DFT results

- La3SnO6 in R-3: HSE06 calculated VBM–CBM gap 3.34 eV
- Mg2ZnO3 in Cmc2_1: HSEsol calculated minimum direct band gap 4.26 eV, ρ_calc 3.87 g/cm3, energy relative to competing phases 81 meV atom⁻¹
- Hf2Zr2N3 in C2/m, V_N (q = 0) defect: r2SCAN vacancy-induced change in total magnetic moment 0.00 μ_B
- C5N4 in R3c: r2SCAN+rVV10 total magnetic moment per atom 0.00 Bohr magnetons per atom
- Mo2CoB2 in Immm, (112) surface: BEEF-vdW, on RPBE's structures BEEF-vdW-computed energy of adsorption for CO -1.66 eV
- Cs2AgNbS4 in Fddd, (0 0 1) surface plane: r2SCAN+rVV10 ionization energy 4.73 eV
- neodymium gallate (NdGaO3) in Pnma: HSE06 (remark: 4f levels left out) calculated minimum direct band gap 5.68 eV; vs experiment: smallest direct gap = 6.29 eV (generalized ellipsometry)
- CeMg2Rh3 in P-3m1, (11-20) surface plane: r2SCAN r²SCAN adsorption energy of CO -1.90 eV
- GdCuS2 in P21/c: HSE06 (remark: the magnetic order is undecided) total magnetic moment per atom 0.00 Bohr magnetons per atom
- Cu12PtO4(PO4)3 in Cm: r2SCAN enthalpy of formation -1.05 eV per atom
- Y2Zr3Si4 in P41212, (111) surface: r2SCAN+rVV10 surface formation energy 2.02 J/m2
- scheelite-type yttrium orthovanadate in I4_1/a, Br_i defect: the study of a defect in HSE06 (with r2SCAN's lattice and size correction) donor level below the CBM (HSE06) 1.96 eV, E_A − E_VBM of the defect (HSE06) 3.37 eV, ionisation energy of the defect's deepest level with respect to the nearer band edge (HSE06) 1.96 eV
- BaCdCl4 in I4_1/a: an estimate of Ce³⁺'s light (r2SCAN+U ΔSCF and a learned potential's force constants) estimated Stokes shift of the Ce³⁺ emission 0.13 eV, estimated bandwidth of each component of the Ce³⁺ emission doublet at 300 K 142 meV
- Tl2ZrI6 in R-3, (0001) surface: r2SCAN+rVV10 electron affinity (semilocal DFT) 4.27 eV, ionization potential (semilocal DFT) 6.25 eV
- CuCrP2Se6 in C2/c: r2SCAN+rVV10 enthalpy of formation -0.34 eV per atom
- Ni12Pt3Al in P4/mmm: r2SCAN enthalpy of formation -0.16 eV per atom
- FeCo4 in I4/m: r2SCAN volume 11.1 Å³ per atom
- AlSiCN in P3m1, Cu_i defect: r2SCAN, against HSE06's band edges donor ionization energy 0.89 eV, deepest defect transition level, from the nearer of the VBM and CBM 0.89 eV, acceptor energy level E_A measured from the top of the valence band 4.03 eV
- Sc5S7 in C2/m: r2SCAN+rVV10 Wulff shape elongation 1.02, Wulff shape flatness 1.17, percentage of total facet area from the dominant form in the equilibrium morphology 40 %, mean surface energy of the equilibrium morphology 0.81 J/m2, formation energy at a particle size of 5 nm -2.060 eV per atom, sphericity Ψ of the equilibrium particle shape 0.89
- ordered Ge0.4375Si0.5625 in P1: r2SCAN+rVV10 total magnetic moment per atom 0.00 Bohr magnetons per atom
- Sr4Ca3Co4Ge(PO4)8 in P1: r2SCAN+U calculated VBM–CBM gap 3.18 eV
- jadeite (NaAlSi2O6) in C2/c: r2SCAN+rVV10, for its lowest face surface formation energy per unit area 1.11 J/m2, ionisation potential (IP) of the facet 7.79 eV
- sodium niobate (NaNbO3) in Pmc2_1: HSE06 calculated VBM–CBM gap 3.84 eV; vs experiment: optical gap = 3.52 eV (at an unstated temperature, from a diffuse-reflectance Tauc plot, on a powder)
- Al5Sb3Te3 in Pmm2: G0W0@r2SCAN (with r2SCAN's spin-orbit coupling added) calculated smallest direct gap from G0W0 with spin-orbit coupling 1.94 eV, calculated difference between the direct and fundamental band gaps (G0W0+SOC) 0.04 eV